DFT results

crystal; symmetry; system; experiment; functional; remark; calculated band-gap energy [eV]
C4OS5; No. 7; -; -; r²SCAN+D3(BJ); -; 1.72
Cd3Be2Se4Te; R3m; +1% uniaxial strain along [0001]; -; DFT-LDA; -; 0.00
AuBa4CuSb2; No. 123; -; -; HSE06 hybrid DFT; -; 0.64
InGa2TeSe2; P3m1; -; -; revPBE0; -; 1.51
Co2O; P-31m; -; -; r2SCAN meta-GGA; -; 0.00
Ti3Rh2Cu2Al; Pmm2; -; -; WC; -; 0.00
N3Cl (chlorine azide); No. 36; 1 GPa; -; HSE06+D3; -; 3.77
BaP; No. 187; -; -; AK13; -; 1.62
Cd2Hg4S5Se; P3m1; -; -; r²SCANh; -; 0.65
K4CdCl6; R-3c; +3% biaxial strain in the (0001) plane; -; evGW0@r²SCAN; -; 7.19
Ba3PbO4; Amm2; -; -; mTASK; -; 3.61
C14H24N2NiO15P4; No. 15; under biaxial strain of -2% in the (001) plane; -; N12-SX; -; 4.09
MoNiRuW; No. 25; uniaxial strain ε = -1.6% along [010]; -; AM05; -; 0.00
C6H12N2O4; P-1; -; -; HSE06+D3; -; 4.78
HfRb4Se4; No. 121; under biaxial strain of +0.75% in the (001) plane; -; GLLB-SC; -; 5.37
Al2Cu3RhTi2; No. 156; -; -; HSE06 hybrid DFT; -; 0.00
RuAl2; Fddd; -; band gap = 0.3 eV (polycrystal, 95% dense, Arrhenius fit of resistivity above 500 K); DFT (PBEsol); doubtful: the gap is so narrow that the bands may be crossed or inverted; 0.08
Au4MnNb5; No. 123; -; -; BEEF-vdW; -; 0.00
Br2IPbTl; No. 36; -; -; PBE0; -; 3.91
AuNi2Pt2Sc; No. 44; -; -; AM05; -; 0.00
CrF6Pb; No. 87; -; -; HSE06 hybrid DFT; -; 2.69
AsAuSe2Y4; No. 10; uniaxial strain ε = -0.8% along [010]; -; r2SCAN meta-GGA; -; 0.00
CuIrSr2; No. 160; -; -; vdW-DF3-opt1; -; 0.00
Mo3Nb2Se10; No. 8; under biaxial strain of -3.6% in the (001) plane; -; optB88-vdW; -; 0.00